DFT results

LiMnSe₂ (space group #227) / r2SCAN meta-GGA / bulk modulus K 52 GPa
MoReAlSi₃ (space group #136) / r2SCAN meta-GGA / bulk modulus K 221 GPa
orthorhombic Bi2Se3 (space group Pnma) / r2SCAN+D4 / bulk modulus K 28 GPa; vs measured: Bi2Se3 (rhombohedral tetradymite, R-3m): bulk modulus = 53 GPa (300 K, high-pressure powder XRD)
FeSiAsTe (space group #1) / r2SCAN meta-GGA / bulk modulus K 24 GPa
Ni₂B (space group #70) / r2SCAN meta-GGA / bulk modulus K 278 GPa; vs measured: Ni2B (I4/mcm): bulk modulus = 236.8 GPa (powder, high-pressure X-ray diffraction)
NaScTe₂ (space group #166) / r2SCAN+rVV10 / bulk modulus K 37 GPa
CuCdO₂ (space group #123) / r2SCAN+U / bulk modulus K 154 GPa
Cu₄FeGaRh₄O₁₁ (space group #156) / r2SCAN+U / bulk modulus K 188 GPa
KNaAg₂Te₂ (space group #12) / r2SCAN+rVV10 / bulk modulus K 19 GPa
NaFe₄N₄ (space group #166) / r2SCAN meta-GGA / bulk modulus K 121 GPa
CuHgF₈ (space group #2) / r2SCAN meta-GGA / bulk modulus K 19 GPa
Mg3B6C8 (space group P21/c) / r2SCAN meta-GGA / bulk modulus K 154 GPa
alpha-Cu₂P₂O₇ / r2SCAN+rVV10 / bulk modulus K 97 GPa
Ba₃Fe₃CrW₃O₁₈ (space group #143) / r2SCAN+U / bulk modulus K 128 GPa
Cd17Br32 (space group R-3) / r2SCAN+rVV10 / bulk modulus K 44 GPa
MnThN₃ (space group #221) / r2SCAN meta-GGA / bulk modulus K 235 GPa
ZrTe (space group I41md) / r2SCAN meta-GGA / bulk modulus K 102 GPa
ZnGaAlAs₂S (space group #156) / r2SCAN meta-GGA / bulk modulus K 74 GPa
BiFe₂SbO₆ (space group #36) / r2SCAN+U / bulk modulus K 56 GPa
Mn₂Fe₂OsF₁₅ (space group #15) / r2SCAN+U / bulk modulus K 23 GPa
Ba₅Ti₈ReO₂₃ (space group #1) / r2SCAN+U / bulk modulus K 136 GPa
In₃Te₄Br (space group #8) / r2SCAN+rVV10 / bulk modulus K 20 GPa
VSi₄C₅ (space group #82) / DFT (PBEsol) / bulk modulus K 209 GPa
SrNi₃O₆ (space group #12) / r2SCAN+U / bulk modulus K 112 GPa